Calculated properties

Within optB88-vdW, tetragonal CaPCl (space group I4mm) is found to have a volume per atom of 27.5 Å^3/atom.

trigonal AgCuAl intermetallic (space group P3m1) (+1.2% [0001] uniaxial strain) was studied in PET-OMAD-S (machine-learned potential), where its volume per atom equals 14.7 Å^3/atom.

monoclinic In2Al5AsSb4P2 (space group Cm) was studied in MACE-MPA-0 (machine-learned potential), where its volume per atom equals 27.3 Å^3/atom.

As measured, K2S3 (Cmc21) has a volume of 27.08 Å³/atom (diffraction). Within LDA, K2S3 (space group Pnma) is found to have a volume per atom of 24.4 Å^3/atom.